Calculated properties

Li2SbNbO6 [R-3]; PET-OMat-S (machine-learned potential); lowest zone-centre optic mode frequency (negative when imaginary) 118.9 1/cm
B20 MnSi [P213], +0.5% biaxial strain in the (001) plane; MACE-MPA-0 (machine-learned potential); V/N 12 Å³/atom; vs expt.: unstrained MnSi (P213): volume = 11.82 Å³/atom (diffraction)
rhombohedral TiZrNi2O6 [R3]; PBE; max. atomic spin moment ms 1.551 μ_B
orthorhombic Fe2Sb3O7 [Cmc21]; PBE+U; max. atomic spin moment ms 3.730 μ_B